vdW-DF-C09 gives the (110) surface of Ni3Ga4 [C2/m] (10.9 Å film) an E_surf of 1.62 J m-2.
DFT-LDA predicts that the monoclinic ordered Zr₀.₅Ti₀.₅O₂ (100) surface [P2₁] (4.8 Å thick film) has an E_surf of 1.47 J m-2.
GGA-PBE gives the point defect Pb_Ga in rhombohedral ordered Ga₀.₅Al₁.₅O₃ [R3] (substitution level 1/4) a net spin magnetisation per cell of 0.997 μ_B and a maximum site-projected spin moment of 0.267 μ_B.
LAK gives tetragonal AgSbSe₂ [P4/mmm] a density of states within about 0.4 eV of the Fermi energy of 0.340 states/eV per atom.
MACE-MPA-0 (machine-learned potential) gives the point defect V_Be⁰ (8-fold site) in hexagonal Be₅Zr [P6/mmm] (Zr-rich environment, 54 atoms per supercell) a defect formation enthalpy ΔHf of 1.82 eV.
GGA-PBE predicts that the point defect Sb_Sn in ζ′-Au₅Sn (substitution level 1/4) (remark: doubtful: it includes the strain energy of another functional's geometry) has a substitution energy of 0.38 eV.
PET-OMat-S+D3(BJ) (machine-learned potential) predicts that tetragonal BaSrS₃ [I4₁md] has a maximum zone-centre vibrational frequency of the computational cell of 463.0 1/cm and a mixing energy relative to Ba₂S₃ and Sr₂S₃ in the I41md structure of 32.23 meV/atom.
When MgSiP2 (I-42d) is measured, the band gap is 2.34 eV (chalcopyrite, UV-vis-NIR transmittance). PBE0@PBE gives chalcopyrite MgSiP₂ [I4̄2d] a computed bandgap of 2.62 eV.
DFT-LDA predicts that the rhombohedral CoPt (112̄0) surface [R3̄m] (9.3 Å thick film) has an E_surf of 2.58 J m-2.
DFT-LDA gives orthorhombic Ru [Cmcm] a density of states within about 0.4 eV of the Fermi energy of 0.800 states/eV per atom.
PET-MAD-S 1.6 (machine-learned potential) predicts that the (100) surface of HfTiN [Pmn21] (7.9 Å film) has an E_surf of 2.60 J m-2.
GGA-PBE predicts that monoclinic In₆AsSb₅ [Cm] has an enthalpy of formation of -0.13 eV per atom.
GGA-PBEsol gives the rhombohedral RhCo (112̄0) surface [R3̄m] (6.5 Å thick film) a density of states within about 0.2 eV of the Fermi energy of 1.511 states/eV per atom, a spin polarisation near the Fermi level of -19.31 % and a maximum site-projected spin moment of 1.923 μ_B.
GGA-PBEsol predicts that the point defect O_N (next to 3 Ta and 3 W) in trigonal TiTaWN₃ [P3m1] (substitution level 1/12) has a substitution energy of 0.09 eV.
GGA-PBE gives orthorhombic Ti₃MoN₂ [Imm2] an enthalpy of formation of -1.08 eV per atom.
SevenNet-0 (machine-learned potential) predicts that cubic ordered CaZr₀.₅Ti₀.₅O₃ [Fm3̄m] has an enthalpy of formation of -3.10 eV per atom.
GGA-PBEsol predicts that rhombohedral YInTeSe [R3m] has a volume per atom of 29.6 Å3/atom.
GGA-PBE predicts that tetragonal Na₄Li₂CdCl₈ [I4/mmm] has a ρ_calc of 2.431 g/cc, a mean nearest-neighbor separation of 2.721 Å, a cell length a of 7.854 Å, a lattice parameter c of 11.11 Å, a mean interatomic distance between sodium and its 6 nearest neighbouring atoms of 2.779 Å and a mean interatomic distance between lithium and its 6 nearest neighbouring atoms of 2.779 Å.
vdW-DF-cx gives Cu6ZnBi [P-6m2] a density of states within about 0.4 eV of the Fermi energy of 0.289 states/eV per atom.
r²SCAN gives the tetragonal ordered Hg₀.₂Mg₀.₈Te (100) surface [I4̄] (5.1 Å thick film) a mean nearest-neighbor separation of 2.703 Å, a film thickness measured between the outermost atomic centers of 4.271 Å and a closest atom–atom distance of 2.640 Å.
SevenNet-0+D3(BJ) (machine-learned potential) predicts that monoclinic ordered Sn₀.₂₅Si₀.₇₅O₂ [P2] has a Hill-averaged shear modulus GH of 126.9 GPa, a Hill-averaged Young's modulus of 322.3 GPa, a maximum zone-centre vibrational frequency of the computational cell of 860.0 1/cm, a mixing energy relative to SnO₂ and SiO₂ in the Pbcn structure of 81.96 meV/atom, a VRH Poisson's ratio of 0.270 and a polycrystalline longitudinal elastic wave velocity vl of 8.787 km/s.
optB88-vdW gives the tetragonal WSi₂ (100) surface (9.7 Å thick film) a density of states within about 0.2 eV of the Fermi energy of 0.549 states/eV per atom.
GGA-PBEsol gives triclinic ordered CsGeI₀.₅ClBr₁.₅ [P1] (remark: doubtful: it includes the strain energy of another functional's geometry) a mixing energy relative to Cs₂Ge₂Cl₃Br₃ and Cs₂Ge₂I₃Br₃ in the Cm structure of 6.427 meV/atom.
GGA-PBEsol predicts that a neutral La vacancy (20-fold site) in LaIr3 [C2/m] (36-atom cell) has an average outward displacement of the defect's nearest neighbors of -0.067 Å and a maximum atomic displacement in the host lattice of 0.406 Å.
r²SCAN predicts that the B2 FeRh (110) surface [Pm3̄m] (6.3 Å thick film) has an electron work function of 4.83 eV.
PBE+D3(BJ) predicts that the tetragonal ordered AgIn₀.₅Al₀.₅Se₂ (100) surface [I4̄] (9.0 Å thick film) (remark: doubtful: it includes the strain energy of another functional's geometry) has an E_surf of 0.80 J m-2.
GGA-PBE gives the monoclinic BiSb₃S₂Te₄ (010) surface [Cm] (6.3 Å thick film) a mean nearest-neighbor separation of 2.705 Å, a film thickness measured between the outermost atomic centers of 5.155 Å and a closest atom–atom distance of 2.420 Å.
GGA-PBE gives Co2NiSi6 [Immm] a volume per atom of 12.9 Å3/atom.
GGA-PBE predicts that the beta-MoNi₄ (110) surface (12.2 Å thick film) has an E_surf of 2.51 J m-2.
PET-OMat-S (machine-learned potential) gives the point defect Pb_Ga in Co₂ZrGa Heusler alloy (substitution level 1/8) a substitution energy of 1.70 eV.
r2SCAN+D3(BJ) gives the tetragonal SrCaSbI (110) surface [P4/mmm] (13.2 Å thick film) an ionization potential (IP) of 3.66 eV.
GGA-PBE gives the monoclinic LiSbSe₂ (010) surface [P2₁/m] (11.5 Å thick film) a mean nearest-neighbor separation of 2.617 Å, a film thickness measured between the outermost atomic centers of 8.703 Å and a closest atom–atom distance of 2.535 Å.